compound; symmetry; system; functional; remark; result; lab value
PtSnS3Se; Cm; -; r2SCAN+D3(BJ); -; "lattice constant a 13.20 Å; lattice constant b 3.648 Å; lattice constant c 12.53 Å; density 6.176 g/cm³; mean distance to the nearest neighbour 2.456 Å; β of the conventional cell 119.4 °"; -
EuRbAsS3; P2_1/c; Ba atom occupying a Rb lattice site (Ba_Rb), 1 out of 4; PBEsol; -; "lattice constant a 8.808 Å; lattice constant b 8.264 Å; lattice constant c 8.668 Å; mean distance from the doped site to its 12 nearest neighbours 3.474 Å; change in volume per atom -0.440 %"; -
Ti4VC2N3; R3m; Pb substituting for Ti (site 1 of 4), 1 in 16; r2SCAN; -; "lattice constant a 3.023 Å; lattice constant c 37.23 Å; mean distance from the doped site to its 6 nearest neighbours 2.292 Å; change in volume per atom 3.203 %"; -
A15 IrNb3; -; Ge atom occupying an Ir lattice site (Ge_Ir), 1 out of 8; r2SCAN; -; "lattice constant a 5.147 Å; mean distance from the doped site to its 12 nearest neighbours 2.863 Å; change in volume per atom -0.176 %"; -
chalcostibite CuSbS2; Pnma; Li atom occupying a Sb lattice site (Li_Sb), 1 out of 8; r2SCAN; -; "lattice constant a 6.113 Å; lattice constant b 3.773 Å; lattice constant c 14.45 Å; mean distance from the doped site to its 3 nearest neighbours 2.421 Å; change in volume per atom -0.746 %"; -
Na2K2SeTe; P4mm; Ag atom occupying a Na lattice site (Ag_Na), 1 out of 8; HSE06; -; "lattice constant a 4.871 Å; lattice constant c 7.986 Å; mean distance from the doped site to its 4 nearest neighbours 2.944 Å; change in volume per atom -1.682 %"; -
TlNaK2I4; P2/m; -; r2SCAN; -; "lattice constant a 8.486 Å; lattice constant b 4.899 Å; lattice constant c 8.554 Å"; -
CoFeMn2N4; I-4; Zn atom occupying a Mn lattice site (Zn_Mn) (site 1 of 2), 1 out of 8; r2SCAN; -; "lattice constant a 4.241 Å; lattice constant c 8.440 Å; mean distance from the doped site to its 4 nearest neighbours 1.962 Å; change in volume per atom 1.203 %"; -
GeTe; -; thin (100)-oriented layer, roughly 12 angstroms thick; PBEsol; -; "lattice constant a 4.179 Å; lattice constant b 4.179 Å; mean distance to the nearest neighbour 2.751 Å; height between the outermost atoms 8.994 Å"; -
H8Mn4P4SO19; P1; -; PBEsol; not the ground state; "lattice constant a 6.815 Å; lattice constant b 7.712 Å; lattice constant c 7.958 Å"; -
Al2Ti3Hf3; Pmmm; Sn atom occupying an Al lattice site (Sn_Al), 1 out of 8; r2SCAN; -; "lattice constant a 4.216 Å; lattice constant b 4.215 Å; lattice constant c 8.333 Å; mean distance from the doped site to its 12 nearest neighbours 3.007 Å; change in volume per atom 0.950 %"; -
Al5InAs6; P-4m2; C atom occupying an As lattice site (C_As) (site 2 of 3), 1 out of 12; r2SCAN; -; "lattice constant a 4.005 Å; lattice constant c 16.84 Å; mean distance from the doped site to its 4 nearest neighbours 2.005 Å; change in volume per atom -5.089 %"; -
VTiO4; P2_1/m; -; HSE06; -; "lattice constant a 5.848 Å; lattice constant b 3.674 Å; lattice constant c 8.904 Å; density 2.827 g/cm³; mean distance to the nearest neighbour 1.762 Å; β of the conventional cell 91.45 °"; -
NiCaSi2; C2/c; -; r2SCAN; -; "lattice constant a 4.084 Å; lattice constant b 16.72 Å; lattice constant c 3.907 Å"; -
zircon-type LuVO4; I41/amd; Fe substituting for V, 1 in 6; HSE06; -; "lattice constant a 7.025 Å; lattice constant c 6.221 Å; mean distance from the doped site to its 4 nearest neighbours 1.689 Å; change in volume per atom -0.133 %"; -
AlAgRuMo5; Pmm2; Cd atom occupying an Al lattice site (Cd_Al), 1 out of 4; r2SCAN; -; "lattice constant a 4.945 Å; lattice constant b 4.988 Å; lattice constant c 4.992 Å; mean distance from the doped site to its 12 nearest neighbours 2.816 Å; change in volume per atom 0.814 %"; -
RhSrBaGe; R3m; -; r2SCAN; -; "lattice constant a 4.345 Å; lattice constant c 25.89 Å; density 4.713 g/cm³; mean distance to the nearest neighbour 2.886 Å; shortest distance between two atoms 2.509 Å"; -
AgCa2; P-62m; -; r2SCAN; -; "lattice constant a 8.267 Å; lattice constant c 4.667 Å; density 3.391 g/cm³; mean distance to the nearest neighbour 3.207 Å; mean distance from Ca to its 4 nearest neighbours 3.274 Å"; -
CoNiCuAl; F-43m; Ge substituting for Al, 1 in 8; r2SCAN; -; "lattice constant a 5.629 Å; mean distance from the doped site to its 8 nearest neighbours 2.408 Å; change in volume per atom 0.060 %"; -
Rh3Cr; Pm-3m; Ti atom occupying a Cr lattice site (Ti_Cr), 1 out of 8; PBEsol; -; "lattice constant a 3.747 Å; mean distance from the doped site to its 12 nearest neighbours 2.676 Å; change in volume per atom 0.584 %"; -
In3Al2P3Sb2; Cm; Si substituting for P (site 3 of 3), 1 in 9; r2SCAN; -; "lattice constant a 14.14 Å; lattice constant b 4.181 Å; lattice constant c 10.40 Å; mean distance from the doped site to its 4 nearest neighbours 2.498 Å; change in volume per atom 0.466 %"; -
NbTa3N4; Imm2; -; PBEsol; -; "lattice constant a 2.928 Å; lattice constant b 11.48 Å; lattice constant c 5.072 Å; density 13.48 g/cm³; mean distance to the nearest neighbour 2.213 Å; shortest distance between two atoms 2.210 Å"; -
ReNaF6; Fm-3m; -; r2SCAN; -; "lattice constant a 8.305 Å; density 3.748 g/cm³; mean distance to the nearest neighbour 1.937 Å; shortest distance between two atoms 1.890 Å"; a = 8.18 Å (powder X-ray diffraction)
W; Im-3m; substitutional La impurity (La_W), 3.12% La-doped; r2SCAN; -; "lattice constant a 3.185 Å; mean distance from the doped site to its 8 nearest neighbours 2.798 Å; change in volume per atom 1.552 %"; -
Ga4NAs2Sb; I-4; -; r2SCAN; -; "lattice constant a 5.524 Å; lattice constant c 10.83 Å"; -
kesterite ZnCu2GeS4; I-4; Pb atom occupying a Cu lattice site (Pb_Cu) (site 1 of 2), 1 out of 8; r2SCAN; -; "lattice constant a 5.413 Å; lattice constant c 10.71 Å; mean distance from the doped site to its 4 nearest neighbours 2.738 Å; change in volume per atom 5.883 %"; -
Cd5MgSeTe5; Pm; Br atom occupying a Se lattice site (Br_Se), 1 out of 4; r2SCAN; -; "lattice constant a 7.938 Å; lattice constant b 4.619 Å; lattice constant c 11.24 Å; mean distance from the doped site to its 4 nearest neighbours 2.967 Å; change in volume per atom 1.494 %"; -
wolframite-type WNiO4; -; -; PBEsol; -; "lattice constant a 4.532 Å; lattice constant b 5.625 Å; lattice constant c 4.907 Å"; a = 4.6, b = 5.666, c = 4.912 Å (powder X-ray diffraction, on the paper's own axes)
AlZn2Cu; I4/mmm; -; r2SCAN; -; "lattice constant a 3.761 Å; lattice constant c 7.732 Å; density 6.720 g/cm³; mean distance to the nearest neighbour 2.659 Å; shortest distance between two atoms 2.659 Å"; -
ZnAu11Ba; C2/m; In atom occupying an Au lattice site (In_Au) (next to 8 Au and 2 Zn), 4.55% In-doped; r2SCAN; -; "lattice constant a 5.542 Å; lattice constant b 12.95 Å; lattice constant c 7.449 Å; mean distance from the doped site to its 10 nearest neighbours 2.889 Å; change in volume per atom 1.573 %"; -
AgAu2; I4/mmm; -; r2SCAN; -; "lattice constant a 2.882 Å; lattice constant c 12.59 Å"; -
Hf2CSb; P6_3/mmc; -; r2SCAN; -; "lattice constant a 3.424 Å; lattice constant c 13.67 Å; density 11.75 g/cm³; mean distance to the nearest neighbour 2.475 Å; shortest distance between two atoms 2.309 Å"; -